Calculated properties

## stannite Ag₂CdSnSe₄
GGA-PBEsol results
remark: without LO-TO splitting
highest zone-center phonon frequency: 221 cm⁻¹

## tetragonal vanadium selenide V₂Se (space group P4/nmm)
HSE06+D3(BJ) results
remark: without LO-TO splitting
highest zone-center phonon frequency: 356 cm⁻¹

## orthorhombic NbVPt₈ intermetallic (space group Cmmm)
r²SCAN results
remark: without LO-TO splitting
highest zone-center phonon frequency: 253 cm⁻¹

## beta-PbO2 (space group P42/mnm), -1.5% uniaxial strain along [100]
GGA-PBEsol results
remark: without LO-TO splitting
highest zone-center phonon frequency: 618 cm⁻¹
experimental value: unstrained PbO2 (P42/mnm): highest zone-centre phonon 653 cm⁻¹ (Raman)

## delafossite PdCoO2 (space group R-3m)
HSE06 results
remark: without LO-TO splitting
highest zone-center phonon frequency: 754 cm⁻¹
experimental value: highest zone-centre phonon 730 cm⁻¹ (delafossite, single crystal)

## rhombohedral InAl₃As₂Sb₂ (space group R3m), at 6 GPa
r²SCAN results
remark: without LO-TO splitting
highest zone-center phonon frequency: 402 cm⁻¹

## hexagonal platinum aluminum silicide PtAl₆Si₂ (space group P-62m)
MACE-MPA-0 (machine-learned potential) results
remark: without LO-TO splitting
highest zone-center phonon frequency: 337 cm⁻¹

## Hf₂SnC MAX phase
r²SCAN results
remark: without LO-TO splitting
highest zone-center phonon frequency: 582 cm⁻¹

## hexagonal Rh₂Cu₃Al₃ intermetallic (space group P-62m)
SevenNet-l3i5 (machine-learned potential) results
remark: without LO-TO splitting
highest zone-center phonon frequency: 376 cm⁻¹

## triclinic AsF₄ (space group P1)
r2SCAN+D3(BJ) results
remark: without LO-TO splitting
highest zone-center phonon frequency: 746 cm⁻¹

## trigonal magnesium cadmium telluride MgCd₃Te₄ (space group P3m1), +2% uniaxial strain along [1-100]
HSE06 results
remark: without LO-TO splitting
highest zone-center phonon frequency: 256 cm⁻¹

## rhombohedral calcium lead selenide CaPbSe₂ (space group R-3m)
PET-MAD-S 1.6 (machine-learned potential) results
remark: without LO-TO splitting
highest zone-center phonon frequency: 201 cm⁻¹